First-principles data

PBEsol predicts that Sr₂PtCu₃ (R3̄m, No. 166) has a bulk modulus of 78 GPa.

AFQMC predicts that CsCaCO₃F (P6̄m2, No. 187) has a cohesive energy of 5.303 eV per atom.

PBEsol predicts that BaPdF₆ (Fm3̄m, No. 225) (remark: doubtful) has a conduction-band effective mass of 1.15 m₀.

r²SCAN gives In2GaAsSb2 (P3m1) a length of lattice vector a of 4.432 Å, a lattice parameter c of 21.76 Å, a density of 5.543 g/cm^3 and a mean nearest-neighbour (NN) spacing of 2.679 Å.

r²SCAN gives Mg₄PdSn (I422, No. 97) (on the lattice of Mg4PdAl) a lowest ω_opt(Γ) (< 0 if imaginary) of 87.14 cm⁻¹.

r²SCAN gives Fe₃RuCu₂Al₆ (I4mm, No. 107) an E_form of -0.29 eV per atom.

OFR2 predicts that Sr2Ag (Pnnm) (at 4 GPa) has an average DOS within approximately ±0.2 eV of the Fermi level of 0.743 states/eV per atom.

LDA gives TaNb₂N₃ (P6₃/mmc, No. 194) an average volume per atom of 10.3 Å³ per atom.

HSE06 predicts that Co₇In (Fm3̄m, No. 225) (remark: doubtful: the cell isn't fully relaxed) has an average volume per atom of 12.6 Å³ per atom.

HSE06 predicts that Hf₃VSi₂ (Cmmm, No. 65) has an average volume per atom of 17.2 Å³ per atom.

WC gives Ir₂SbAsSe₂ (P2₁, No. 4) a calculated bandgap energy of 1.02 eV.

HSE06 predicts that KNO2 (Imm2) has an average volume per atom of 19.0 Å³ per atom. In the lab, KNO2 (Cm) shows a volume of 18.41 Å³/atom (diffraction).

BEEF-vdW gives ScAgTe₂ (R3m, No. 160) an average volume per atom of 30.4 Å³ per atom.

PBEsol predicts that BaFe2SbAs (I4mm) (remark: without LO-TO splitting) has a highest optical phonon frequency at Γ of 310 cm⁻¹.

optB86b-vdW+U gives Gd₃CoSn (Pm3̄m, No. 221) an average volume per atom of 26.8 Å³ per atom.

HSE06 gives YAgGe (P6₃mc, No. 186) an E_form of -0.70 eV per atom.

r2SCAN+D3(BJ) gives ZrTiSe₂Te₂ (P3m1, No. 156) (-0.5% uniaxial strain along [11-20]) a length of lattice vector a of 3.772 Å, a lattice parameter c of 12.90 Å, a density of 5.785 g/cm^3, a mean nearest-neighbour (NN) spacing of 2.686 Å, a shortest Te nearest-neighbour distance of 2.803 Å and a d_max from Te to its first coordination shell of 2.894 Å.

HSE06 predicts that SnTaNbO₆ (Cm, No. 8) (-1% biaxial strain in the (001) plane) has a lowest ω_opt(Γ) (< 0 if imaginary) of -43.93 cm⁻¹.

LDA predicts that Ga4N2PAs (Pmm2) has a calculated bandgap energy of 0.00 eV.

PET-OMAD-S (machine-learned potential) predicts that Cd₅Ag (P6̄m2, No. 187) has a VRH shear modulus G of 12.83 GPa, a Young's modulus E in the Hill approximation of 36.12 GPa, an elastic stiffness coefficient c11 of 78.63 GPa, an elastic stiffness coefficient c12 of 55.51 GPa, an elastic stiffness coefficient c13 of 58.24 GPa and an elastic stiffness coefficient c33 of 88.09 GPa.

HSE06 gives α-GeTe (R3m) (-0.5% uniaxial strain along [1-100]) (remark: without LO-TO splitting) a highest optical phonon frequency at Γ of 158 cm⁻¹. In the lab, unstrained GeTe (rhombohedral, R3m) shows a highest zone-centre phonon of 140 cm⁻¹ (A1 mode, Raman).

PBEsol gives CaHgO2 (P63/mmc) a static k value of 7.8.

r²SCAN gives La₂LiZnSi₂ (P6̄m2, No. 187) a density of 4.951 g/cm^3, a mean nearest-neighbour (NN) spacing of 2.754 Å, a length of lattice vector a of 4.375 Å, a lattice parameter c of 8.219 Å and a mean Li-site bond distance (CN = 3) of 2.526 Å.

r²SCAN gives Hf6PtAl2 (P-62m) (-2% biaxial strain in the (11-20) plane) an average volume per atom of 19.7 Å³ per atom.

HSE12s gives ZrNbGa (I4/mmm, No. 139) a calculated bandgap energy of 0.00 eV.

r²SCAN gives AgAlO₂ (I4̄2d, No. 122) a length of lattice vector a of 4.981 Å, a lattice parameter c of 8.158 Å, a density of 5.475 g/cm^3, a mean nearest-neighbour (NN) spacing of 1.920 Å and an average distance from Ag to its 4 nearest neighbors of 2.399 Å.

PBEsol gives VGeP (P4/nmm) (on the lattice of TaGeP) a lowest ω_opt(Γ) (< 0 if imaginary) of 65.46 cm⁻¹.

PBEsol+SOC predicts that Mn₂N (Pnnm, No. 58) has a total magnetic moment per atom of 1.38 μB/atom.

DD-r2SCANH predicts that Ge₃Se₄O₂ (P1, No. 1) (-2.4% biaxial strain in the (010) plane) has a calculated bandgap energy of 2.56 eV.

LDA+SOC gives Cs2PbCl2At2 (I4/mmm) (remark: doubtful: it includes the strain energy of another functional's geometry) an E_form of -1.32 eV per atom.

N12 gives W₂Pt (I4/mcm, No. 140) a calculated bandgap energy of 0.00 eV.

PET-MAD-S 1.6 (machine-learned potential) predicts that A15 Mo₃Sn (+1.6% biaxial strain in the (110) plane, other dimensions held) (remark: without LO-TO splitting) has a highest optical phonon frequency at Γ of 224 cm⁻¹.